Computed values

With vdW-DF2, we obtain for NaTlHg2Sb2 (space group P-3m1) a computed bandgap of 0.00 eV.
Calculations on Sr3ZrFe2O9 (space group P4/mmm) with HSE06 yield a computed bandgap of 0.00 eV.
With PBEsol, we obtain for β-MgMoO4 (space group C2/m) (+4.5% [100] uniaxial strain) a computed bandgap of 3.58 eV. Measurements on MgMoO4 (C2/m) find an optical gap of 4.97 eV (the energy at which the edge's Urbach tails converge, from 100 to 500 K, by optical absorption, on a single crystal).
With HSE06, we obtain for baddeleyite TiO2 (+3% [010] uniaxial strain) a computed bandgap of 3.73 eV. Experiment gives unstrained TiO2 (phase not stated) a band gap of 3.0 eV (298 K).
With r2SCAN, we obtain for Ga3PAsSb (space group P3m1) (+1% [0001] uniaxial strain) a computed bandgap of 0.00 eV.
Calculations on Pb3S2Se (space group P63/mmc) with PBEsol yield a computed bandgap of 1.18 eV.
With r2SCANh, we obtain for LiBi2NbSe6 (space group C2/m) a computed bandgap of 0.98 eV.
Calculations on Cr6C5 (space group C2/m) with HISS+SOC yield a computed bandgap of 0.00 eV.